Simulation summary

crystal & space group & system & theory & remark & result & lab value \\
\hline
rutile CoF₂ & - & substitutional aluminum impurity at the cobalt site, -1.6% (001) epitaxial strain, dopant fraction 1/8 & DFT (r2SCAN) & doubtful: it includes the strain energy of another functional's geometry & substitution energy E_sub -4.00 eV & - \\
ZrSeTe & P3m1 & sheet, 3 layers & DFT-LDA & - & electronic density of states near the Fermi level (within about 0.2 eV) 0.253 states/eV per atom & - \\
monoclinic Li₂CoAlO₄ & C2/m & - & DFT (PBEsol) & doubtful & ε(0) 13.1 & - \\
monoclinic InGa₂AlAsN₃ & Cm & - & DFT (PBEsol) & - & E_f -0.28 eV per atom & - \\
orthorhombic SnSiO₄(010) & Cmmm & 12.9 Å slab & HSE06@PBE & - & theoretical energy gap 3.25 eV & - \\
tetragonal WSi₂ & - & substitutional aluminum impurity at the silicon site, substitution level 1/18 & DFT-LDA & - & substitution energy E_sub 0.21 eV & - \\
Ga2CO & P3m1 & (11-20) surface, 6.6 Å film & PW91 & doubtful: it includes the strain energy of another functional's geometry & surface energy per unit area 1.17 J/m² & - \\
phosgenite-type Pb₂CO₃Br₂ & - & - & DFT (PBEsol) & - & cell length a 8.277 Å; lattice parameter c 9.056 Å & a = 8.354, c = 9.074 Å (phosgenite type) \\
Sn3Si4Ge & R3 & - & DFT (PBE) & - & electronic density of states near the Fermi level (within about 0.4 eV) 0.306 states/eV per atom; ΔE_mix vs. R3 Sn₃Ge₅ and R3 Sn₃Si₅ 11.56 meV/atom & - \\
Ge5Si & P3m1 & (11-20) surface, 6.0 Å film, hydrogen-capped & DFT (PBE) & - & conduction band minimum below the vacuum level 3.40 eV & - \\
hexagonal NbMoN₂ & P-6m2 & neutral molybdenum-on-niobium antisite, pure-element reservoirs, 48-atom supercell & AM05 & doubtful: it includes the strain energy of another functional's geometry & E_f 1.69 eV & - \\
monoclinic InAl₅N₆ & Cm & substitutional gallium impurity at the aluminum site (site 4 of 5), substitution level 1/10 & DFT (r2SCAN) & doubtful: it includes the strain energy of another functional's geometry & substitution energy E_sub 1.91 eV & - \\
FeAl & Pm-3m & (110) surface, 10.2 Å film & optB86b-vdW & - & WF 4.70 eV & - \\
monoclinic LaTaO₄(010) & P2/c & 11.3 Å slab & vdW-DF-C09 & - & surface energy per unit area 0.94 J/m² & - \\
fergusonite YNbO₄(010) & - & 5.5 Å slab & DFT (PBEsol) & - & conduction band minimum below the vacuum level 3.09 eV & - \\
orthorhombic In₂PBr(100) & Pmn2₁ & 8.3 Å slab & PBEsol+D3(BJ) & - & surface energy per unit area 0.39 J/m² & - \\
orthorhombic PtSi & - & - & DFT (PBEsol) & - & cell volume per atom 14.9 Å³/atom & volume = 14.95 Å³/atom (diffraction) \\
trigonal InAlN₂(11-20) & P3m1 & 8.3 Å slab & PBE0@PBE & - & theoretical lowest direct bandgap 2.793 eV & Al0.5In0.5N (alloy, wurtzite, P63mc): optical gap = 2.56 eV (film, sputtered on sapphire, degenerate n-type 10^20-10^21 cm-3, Burstein-Moss shifted) \\
orthorhombic GeSi₃(100) & Fmm2 & 11.7-Å-thick slab passivated with hydrogen & rSCAN & - & IP 4.73 eV & - \\
tetragonal Li₄AgCl₅ & I4/mmm & - & DFT (PBE) & - & cell length a 3.743 Å; lattice parameter c 26.56 Å & - \\
tetragonal Hf₂PtNiGe₂ & P-4m2 & neutral platinum-on-hafnium antisite, calculated in a cell of 24 atoms & DFT (r2SCAN) & - & mean outward NN displacement Δr around the defect 0.000 Å; largest displacement magnitude among host-lattice atoms 0.103 Å & - \\
trigonal SrMg₂As₂ & P-3m1 & neutral arsenic vacancy, -3% biaxial strain in the (0001) plane of the ordered structure, 30-atom supercell, referenced to the pure elements & PET-OMat-S+D3(BJ) (machine-learned potential) & - & E_f 3.23 eV & - \\
monoclinic Ni₃Al₄(001) & C2/m & 4.6 Å slab & DFT (PBEsol) & - & WF 4.21 eV & - \\
rhombohedral NaCrSe₂(11-20) & R-3m & 7.6 Å slab & DFT-LDA & - & WF 4.30 eV & - \\